First-principles data

PET-MAD-S 1.6 (machine-learned potential) predicts that orthorhombic Nb<sub>3</sub>TiCN<sub>2</sub> in Imm2, No. 44 has a frequency of the lowest Γ-point optical mode (negative values denote imaginary frequencies) of 146.7 cm⁻¹. WC gives Rh2Fe3 in I4/mmm (remark: doubtful: it includes the strain energy of another functional's geometry) an E<sub>f</sub> of -0.02 eV atom⁻¹. GLLB-SC predicts that 2H-SiC in P63mc (+3.6% shear strain between [11-20] and [1-100]) has a calculated E<sub>g</sub> of 3.61 eV. When unstrained SiC (2H, P63mc) is measured, the band gap is 3.2 eV. PET-MAD-S 1.6 (machine-learned potential) predicts that orthorhombic RhGaS in Pmn2<sub>1</sub>, No. 31 (+2% uniaxial deformation along [010]) has an average volume per atom of 16.3 Å³ per atom. PET-MAD-S 1.6+D3(BJ) (machine-learned potential) predicts that rhombohedral In<sub>3</sub>GaTe<sub>2</sub>Se<sub>2</sub> in R3m, No. 160 has a frequency of the lowest Γ-point optical mode (negative values denote imaginary frequencies) of 19.03 cm⁻¹. r²SCAN predicts that tetragonal CaAu<sub>2</sub>GaGe in I4mm, No. 107 (in the CaRh<sub>2</sub>GaGe lattice) has a ⟨d<sub>NN</sub>⟩ of 2.569 Å and an average Au-site bond length (4 nearest neighbors) of 2.519 Å. sX-LDA predicts that rhombohedral HfSe<sub>2</sub> in R-3m, No. 166 (1 GPa) has a calculated E<sub>g</sub> of 0.51 eV. Experiment gives HfSe2 (phase not stated) at ambient pressure a band gap of 1.13 eV (single crystal, 298 K, indirect, E perpendicular to c, optical transmission). PET-OMat-S+D3(BJ) (machine-learned potential) predicts that trigonal ScCuSSe in P3m1, No. 156 (remark: without LO-TO splitting) has a highest Γ-point phonon frequency of 365 cm⁻¹. r²SCAN predicts that BaSrTe2 in P4/mmm (+2% uniaxial strain along [001]) has an average Poisson strain of -0.228 %. PET-OMAD-S (machine-learned potential) gives SnSi3 in Cmcm an isotropic shear modulus μ (Hill approximation) of 35.40 GPa, a Young's modulus (Voigt–Reuss–Hill average) of 91.05 GPa, a polycrystalline Poisson's ratio ν (Hill average) of 0.286, an empirical-model Hv of 5.346 GPa, a longitudinal acoustic velocity (polycrystalline average) of 5.705 km s⁻¹ and an isotropic aggregate V<sub>S</sub> of 3.124 km s⁻¹. optB88-vdW gives trigonal ZrPt<sub>2</sub>S<sub>2</sub>Te<sub>4</sub> in P3m1, No. 156 an average DOS within approximately ±0.2 eV of the Fermi level of 0.481 states/eV per atom. TM gives RhCu3 in Cmmm an E<sub>f</sub> of 0.04 eV atom⁻¹. r2SCAN+SOC predicts that orthorhombic Y<sub>2</sub>PtAg in Amm2, No. 38 has an average volume per atom of 23.2 Å³ per atom. PBEsol+D3(BJ) gives monoclinic Al<sub>2</sub>S<sub>2</sub>Se in Cc, No. 9 an average volume per atom of 21.4 Å³ per atom. rev-vdW-DF2 predicts that r-BN in R3m, No. 160 (under biaxial strain of +2% in the (0001) plane, other dimensions fixed) has an elastic strain energy of 22.57 meV/atom and an average of the two in-plane principal stresses (tension taken as positive) of 19.57 GPa. WC gives Heusler Co2MnGa in Fm-3m (+2% biaxial strain in the (111) plane) a calculated E<sub>g</sub> of 0.00 eV. As measured, unstrained Co2MnGa (Fm-3m) has a band gap of 0 eV (a metal, no gap). r²SCAN gives elpasolite K<sub>2</sub>LiAlH<sub>6</sub> (-0.8% (001) biaxial strain) an average volume per atom of 11.6 Å³ per atom. GGA-PBEsol predicts that triclinic Hf<sub>3</sub>ZrO<sub>8</sub> in P1, No. 1 has an E<sub>f</sub> of -3.56 eV atom⁻¹. WC predicts that hexagonal BaSrZn<sub>4</sub> in P6/mmm, No. 191 (remark: doubtful: it includes the strain energy of another functional's geometry) has an E<sub>f</sub> of -0.19 eV atom⁻¹. r²SCAN gives monoclinic Ga<sub>2</sub>AlNAs<sub>2</sub> in Cm, No. 8 an elastic-constant Debye temperature T<sub>D</sub> of 426.4 K. GGA-PBEsol gives SnSi6C in Cm an isotropic shear modulus μ (Hill approximation) of 52.46 GPa, a Young's modulus (Voigt–Reuss–Hill average) of 133.4 GPa, a polycrystalline Poisson's ratio ν (Hill average) of 0.271, a longitudinal acoustic velocity (polycrystalline average) of 7.015 km s⁻¹, an isotropic aggregate V<sub>S</sub> of 3.930 km s⁻¹ and an elastic-constant Debye temperature T<sub>D</sub> of 494.3 K. GGA-PBEsol gives hexagonal CoNiP in P-62m, No. 189 (in the RhNiP lattice) a ⟨d<sub>NN</sub>⟩ of 2.238 Å and an average Co-site bond length (11 nearest neighbors) of 2.586 Å. HSE predicts that cubic MnIrCoGe in F-43m, No. 216 (3 GPa) has a magnetic moment of 1.28 μB/atom. optB88-vdW predicts that orthorhombic CaNiIn<sub>2</sub> in Cmcm, No. 63 has a calculated E<sub>g</sub> of 0.00 eV.